First-principles data

At the DFT (PBEsol) level, ZrTiO4 (Cmmm) shows an atomic volume of 11.5 Å³ per atom. According to DFT (PBEsol), ScInAl2O6 (P-3m1) (-1% uniaxial strain along [11-20]) has an atomic volume of 10.6 Å³ per atom. According to PET-OMat-S (machine-learned potential), B3AlP2As2 (R3m, No. 160) has an atomic volume of 14.7 Å³ per atom. At the GFN1-xTB (tight binding) level, ordered In0.5Al0.25Ga0.25N (P3m1, No. 156) (-1.6% [11-20] uniaxial strain) shows an atomic volume of 14.8 Å³ per atom. According to PET-OMAD-S (machine-learned potential), simple cubic silicon (at p = 10 GPa) has an atomic volume of 14.6 Å³ per atom. In experiments on Si (Fd-3m) at ambient pressure, the volume is 20.02 Å³/atom (diffraction). According to DFT (PBE), ordered CdSe0.5Te0.5 (P3m1, No. 156) (+3% equibiaxial strain in (0001)) has an atomic volume of 34.4 Å³ per atom. At the PET-OMAD-S (machine-learned potential) level, ZrHfCN (R3m, No. 160) shows an atomic volume of 12.0 Å³ per atom. According to rev-vdW-DF2, HfPtS4 (P2/m, No. 10) has an atomic volume of 20.3 Å³ per atom.